Computed values

Ba₃Ga₄Si₂ (space group C2/m), (110) face, 8.1 Å thin film by DFT (r2SCAN) → average nearest-neighbor distance ⟨dNN⟩ 2.728 Å, slab thickness between the outermost nuclei 7.136 Å, shortest interatomic distance 2.352 Å
Sr₁₁LuO₂₄ (space group Amm2) by vdW-DF-cx → largest atomic spin magnetic moment 0.405 μB
MgYAg6 (space group C2/m), Ta substituting for Y, 1 in 4 by GAM → density of states N(E) averaged over approximately EF ± 0.4 eV 0.366 states/eV per atom
YAlSi₂ (space group P-3m1), neutral Y-site vacancy (VY), calculated in a cell of 32 atoms by hybrid DFT (HSE06) (remark: doubtful) → density of states N(E) averaged over approximately EF ± 0.4 eV 0.186 states/eV per atom
La₈Sb₃As₂S₃ (space group C2/m) by DFT-LDA → density of states N(E) averaged over approximately EF ± 0.4 eV 0.375 states/eV per atom
Ti6In2Se (space group Fm-3m) by DFT (r2SCAN) → cell volume per atom 18.9 A^3/atom
In₂ZrCl₆ (space group C2/m), (001) face, 17.2 Å thin film by SOGGA → VBM depth below vacuum 6.56 eV
Y₇AuO₁₂ (space group C2/c), dopants on mutually distant sites by DFT (PBEsol) → total magnetic moment per cell 4 μB, largest atomic spin magnetic moment 0.826 μB
HfTi₂O (space group Cmmm), (100) face, 11.4 Å thin film by hybrid DFT (HSE06) (remark: doubtful: it includes the strain energy of another functional's geometry) → specific surface energy 2.05 J m⁻²
beta-cristobalite SiO2 (space group I-42d) by WC → VRH shear modulus G 27.60 GPa, Young's modulus (Voigt–Reuss–Hill average) 62.18 GPa, elastic constant C11 75.03 GPa, elastic constant C12 -25.04 GPa, elastic constant C13 22.61 GPa, elastic constant C33 84.77 GPa; vs experimental value: SiO2 (amorphous): Young's modulus = 73.1 GPa (293 K); SiO2 (amorphous, silica glass): shear modulus = 31.2 GPa
Zr₅RhZn₄ (space group P4/mmm), (110) face, 7.0 Å thin film by PET-OMat-S (machine-learned potential) → specific surface energy 1.48 J m⁻²
La₄GeAsS₂ (space group P2/m), neutral La-site vacancy (VLa) (next to 1 As, 2 Ge and 3 S), calculated in a cell of 32 atoms by DFT (r2SCAN) → density of states N(E) averaged over approximately EF ± 0.4 eV 0.294 states/eV per atom
CaAg2GeF8 (space group Cmmm), (010) surface, 3.8 Å film by hybrid DFT (HSE06) → calculated minimum direct band gap 4.341 eV
MgHg₃S₄ (space group P-43m), Au substituting for Mg (AuMg), 1 in every 4 substituted by DFT (r2SCAN) → a 5.857 Å, average distance from the dopant site to its 4 nearest neighbors 2.462 Å, change in average atomic volume -0.082 %
Sc₂TiZn₃ (space group P4/mmm) by DFT-LDA (remark: doubtful: it includes the strain energy of another functional's geometry) → ΔHf -0.30 eV/atom
Na₃LiPtO₄ (space group Cm) by DFT (PBEsol) → energy relative to the composition-weighted average of Li₄PtO₄ and Na₄PtO₄ in their I4/m forms 23.30 meV per atom
La₃In₂Ge (space group P-3m1), (10-10) face, 4.7 Å thin film by DFT (PBEsol) → specific surface energy 0.97 J m⁻²
CaSn2Te3 (space group Immm), (100) surface, 11.2 Å film by MS1 (remark: doubtful: it includes the strain energy of another functional's geometry) → specific surface energy 0.38 J m⁻²
Hf₂PtSe₄Te₂ (space group Cm) by PET-MAD-S 1.6+D3(BJ) (machine-learned potential) (remark: without LO-TO splitting) → highest-frequency Γ mode without LO–TO splitting 232 cm^-1
Ti₃Sn (space group Pm-3m), Ba substituting for Ti (BaTi), 1 in every 24 substituted by hybrid DFT (HSE06) → density of states N(E) averaged over approximately EF ± 0.4 eV 0.878 states/eV per atom
beta-uranous-uranic oxide by PBEsol0 (remark: doubtful) → calculated widest gap in the density of states around EF 2.934 eV; vs experimental value: U3O8 (Amm2): band gap = 1.89 eV (film, UV-vis spectroscopy)
Ca₆VO₈ (space group Fm-3m) by DFT (PBEsol) (remark: doubtful: the average over energy may be far from the value at the Fermi level itself, and can even change the other way) → density of states N(E) averaged over approximately EF ± 0.4 eV 0.270 states/eV per atom
Ag₃Cu, (110)-oriented film, thickness ≈ 8 Å, indexed as {100} in the underlying cubic cell by HSE12s → calculated E_gap 0.00 eV
Nb₂RhS₆, neutral Rh-site vacancy (VRh) in a sheet, calculated in a cell of 45 atoms by r2SCAN+SOC → WF 6.18 eV